Simulation summary

At the PBEsol level, Ru2MnSn (Fm-3m) (remark: not the ground state) shows a cell volume per atom of 14.5 Å³/atom.
At the PBE level, FeAg (P4/mmm) (cell parameters taken from FePt) shows a C12 of 102.9 GPa, a C13 of 153.0 GPa, a C33 of 216.6 GPa, a C44 of 99.28 GPa and a highest spin moment of any atom of 2.786 μB.
According to PET-OMAD-S (machine-learned potential), SnGe (I-4m2) (+0.5% biaxial strain in the (110) plane) has a strain energy of 0.373 meV atom⁻¹ and a mean in-plane normal stress in the tension-positive convention of 0.526 GPa.
At the PET-OMAD-S (machine-learned potential) level, Mg4SSe2Te (P3m1) shows a C44 of 8.61 GPa, an isotropic Poisson ratio (VRH) of 0.383, a polycrystalline longitudinal sound velocity of 4.323 km s⁻¹, an isotropic aggregate V_S of 1.880 km s⁻¹ and a θ_D from the mean sound velocity of 211.2 K.
According to PBEsol, Co5Cu (P-6m2) (+3% (0001) biaxial strain) has an electronic density of states near the Fermi level (within about 0.2 eV) of 0.896 states/eV per atom, a spin polarization near the Fermi level of -61.59 % and a highest spin moment of any atom of 1.691 μB.
At the HSE06 level, Sn2ZrTiO6 (R3m) shows a computed minimum direct energy gap of 3.260 eV.
According to r2SCAN, LiIn2Sn (Fm-3m) (remark: doubtful) has an average v_F of 7.157 10⁵ m/s.
According to PBEsol, TiCo2Ni (P4/mmm) has a magnetic moment of 0.39 μB per atom.
According to r2SCAN, a free-standing 2D crystal of In2SSeTe (remark: doubtful) has a WF of 5.74 eV.
According to HSE03, Ba2ZrTiO6 (P4/mmm) (under 12 GPa) has a computed electronic band gap of 3.72 eV. In experiments on Ba2ZrTiO6 (alloy, Pm-3m) at ambient pressure, the band gap is 3.3 eV (diffuse reflectance).
At the HSE06@PBE level, ilmenite zinc tin trioxide shows a computed minimum direct energy gap of 3.388 eV. In experiments on it, the optical gap is 3.7 eV (at an unstated temperature, by optical absorption).
According to PBE, a free-standing 2D crystal of CuAlAsI has a computed electronic band gap of 0.00 eV.
According to r2SCAN, perovskite SrBiO3 (+4.5% (001) biaxial strain) has a lattice parameter a of 6.226 Å, a cell length b of 6.416 Å, a lattice parameter c of 10.41 Å, a D_calc of 6.934 g cm⁻³, an average nearest-neighbor distance ⟨d_NN⟩ of 2.258 Å and a smallest first-neighbour distance of bismuth of 2.109 Å. Experiment gives SrBiO3 (P21/c) a = 5.948 Å (diffraction refinement in P21/n, on the paper's own axes).
According to r2SCAN, ZnSnPBi (Pmm2) has an electronic density of states near the Fermi level (within about 0.2 eV) of 0.145 states/eV per atom.
At the HSE06@PBE level, SnSiO4 (P21) (uniaxially strained by +4.5% along [010]) shows a computed minimum direct energy gap of 4.314 eV.
According to PBE, c-hafnium dioxide has a bulk modulus K of 252 GPa. As measured, HfO2 (PbCl2 type, Pnma) has a bulk modulus of 340 GPa.